First-principles data

Crystal, Symmetry, System, Functional, Remark, Highest optical phonon frequency at Γ [cm⁻¹], experiment
rhombohedral Ca3Zn2O5, R-3m, -, MACE-MPA-0 (machine-learned potential), without LO-TO splitting, 528, -
InTe, C2/m, on the lattice of InSe, LDA, without LO-TO splitting, 224, -
alpha-quartz SiO2, -, "(0001) biaxial strain, ε = +2%", PBE, without LO-TO splitting, 1142, "unstrained SiO2 (P3221): highest zone-centre phonon = 1157 cm⁻¹ (1.5 K, infrared reflectivity fit)"
NaCuSe, P4/nmm, "+2.4% uniaxial strain along [110], other dimensions held", RPBE, without LO-TO splitting, 177, -
HfZrSn2Se8, -, "sheet, +1.2% uniaxial strain in its plane, at right angles to a shortest lattice vector", MACE-MPA-0 (machine-learned potential), without LO-TO splitting, 200, -
orthorhombic InGa2P2As, Imm2, -, PET-MAD-S 1.6 (machine-learned potential), without LO-TO splitting, 349, -
trigonal Gd2O2Se, P-3m1, "uniaxial [0001] strain of +1.5%, laterally clamped", SevenNet-l3i5+D3(BJ) (machine-learned potential), without LO-TO splitting, 405, -
trigonal Cd2MgSeTe2, P3m1, -, PET-OMat-S+D3(BJ) (machine-learned potential), without LO-TO splitting, 296, -